| formula | symmetry | theory | volume [Å³ per atom] | observed |
|---|---|---|---|---|
| Sc3NiZn2 | P2/m | hybrid DFT (HSE06) | 17.8 | - |
| monoclinic ordered Ga$_{0.8}$Al$_{0.2}$As$_{0.2}$Sb$_{0.8}$ | Cm, #8 | PET-OMat-S (machine-learned potential) | 28.8 | - |
| rhombohedral MgTi$_2$C | R$\bar{3}$m, #166 | PET-MAD-S 1.6 (machine-learned potential) | 15.1 | - |
| rhombohedral Sc$_2$Pd$_2$Sn | R$\bar{3}$m, #166 | DFT (r2SCAN) | 18.3 | - |
| orthorhombic MnFeCo$_{20}$Ni$_2$ | Amm2, #38 | PET-OMat-S (machine-learned potential) | 10.8 | - |
| orthorhombic HfPtSi | Pnma, #62 | vdW-DF3-opt1 | 15.9 | volume 15.91 Å³/atom (diffraction) |
| Sn4PtS5Se5 | Cm | rev-vdW-DF2 | 23.9 | - |
| monoclinic AlBiTaNbO$_8$ | P2, #3 | DFT (r2SCAN) | 11.9 | - |